MgCd2Hg2S5 (R3m, #160) was studied in HSE06, where its calculated band gap equals 1.42 eV. Cs2HfF6 (Fm-3m, #225) was studied in SevenNet-0 (machine-learned potential), where its bulk modulus equals 13 GPa. C16H22Br6F2N2Sn (P-1, #2) was studied in BEEF-vdW, where its volume equals 13.7 Å³/atom. Experimentally, it has a volume of 12.91 Å³/atom (296 K, diffraction). Within GFN1-xTB (tight binding), Ir7Sn (Fm-3m, #225) is found to have a shear modulus (Hill average) of 130.4 GPa, a Young's modulus (Hill average) of 328.7 GPa, an elastic constant C11 of 369.6 GPa, an elastic constant C12 of 157.5 GPa, an elastic constant C44 of 149.8 GPa and a Poisson's ratio (Hill average) of 0.260. LuFeC2 (P4/nmm) was studied in PBEsol, where its energy of formation equals -0.32 eV/atom. Within r²SCAN, Ba3MoO6 (C2/m, #12) (+6.75% [100]/[010] shear strain) is found to have a hole mass (harmonic mean over directions) of 1.900 m_e, an energy relative to the unstrained cell of 2.680 meV/atom and a shear stress of 0.961 GPa. P (P42/mnm, #136) was studied in HSE06+D3(BJ), where its calculated band gap equals 0.00 eV. Experimentally, P (black phosphorus, Cmce) has a band gap of 0.3 eV (bulk). Ni2AuAgSn4 (P2/m) was studied in BEEF-vdW, where its volume equals 20.9 Å³/atom. BePbHgSe3 (Cm, #8) was studied in B3LYP, where its calculated smallest direct gap equals 2.463 eV. MoWB (P4/mbm) was studied in BLYP, where its volume equals 12.8 Å³/atom. Within PBEsol, Fe3Rh (Fm-3m, #225) is found to have a density of states within about 0.2 eV of the Fermi level of 0.646 states/eV per atom, a mean Fermi velocity of 2.772 10⁵ m/s, a spin polarisation near the Fermi level of -4.32 %, a shear modulus (Hill average) of 90.88 GPa, a Young's modulus (Hill average) of 237.4 GPa and an elastic constant C11 of 294.6 GPa. Mg2GeO4 (C2/m, #12) was studied in TPSS, where its median energy of the optical transitions equals 9.874 eV.